First-principles data

La3FeO6 [P3m1] | SevenNet-l3i5 (machine-learned potential) | cell volume per atom 15.1 Å^3/atom
InGa2N3 [Cm], -2% biaxial strain in the (100) plane | GFN1-xTB (tight binding) | energy difference ΔE with respect to the unstrained lattice 5.341 meV/atom | mean in-plane stress (negative in compression) -3.054 GPa
trigonal Te [P3121] | PBE+D3(BJ) | lattice parameter along the a axis 4.312 angstrom | length of lattice vector c 5.971 angstrom | volumetric mass density 6.612 g/cm^3 | nearest-neighbor distance averaged over all atoms 2.917 angstrom | shortest center-to-vertex distance in the Te coordination polyhedron 2.917 angstrom | maximum distance from Te to its first-shell neighbors 2.917 angstrom [lab value: a = 4.46, c = 5.95 Å (trigonal), density = 6.25 g/cm³ (metallic, 293 K)]
V3GeTe5Se [Fmm2], +3% shear strain between [010] and [001] | PBE | harmonic average of the effective mass of holes over crystal directions 2.280 m_e | energy difference ΔE with respect to the unstrained lattice 4.393 meV/atom | shear stress τ 2.239 GPa
Ag2GeS3 [Cc] | HSE06 | calculated smallest direct gap 1.409 eV [lab value: Ag2GeS3 (Cmc21): smallest direct gap = 2.13 eV (powder, UV-vis diffuse reflectance)]
ordered Ta0.25Nb0.75P [Pmm2], +1.2% biaxial strain in the (010) plane | r²SCAN | energy difference ΔE with respect to the unstrained lattice 4.512 meV/atom | mean in-plane stress (negative in compression) 3.860 GPa
TbNi4Tl2Si4 [I-42m] | PBE | E_form -0.27 eV per atom
ZrTaSiGe [Pmm2], at 16 GPa | PBE | cell volume per atom 15.9 Å^3/atom
H4CoO2BrCl [Cm], spins alternating (001) planes | HSE06 | calculated smallest direct gap 4.393 eV | largest local magnetic moment (spin contribution) 2.710 μ_B
SnSi2O6 [C222], +2% uniaxial strain along [010] | LDA | energy difference ΔE with respect to the unstrained lattice 0.829 meV/atom | uniaxial stress σ (positive in tension) 0.959 GPa
A15 V3Ga, +5.4% shear strain between [001] and [110] | PBE | calculated E_g 0.00 eV [lab value: unstrained V3Ga (β, Cr3Si type, Pm-3n): band gap = 0 eV (a metal, no gap)]
Mg2YCAs [P4mm] | PBEsol (remark: doubtful: it relaxed to a cell whose proportions differ from the given one's by over 8%) | cell volume per atom 18.0 Å^3/atom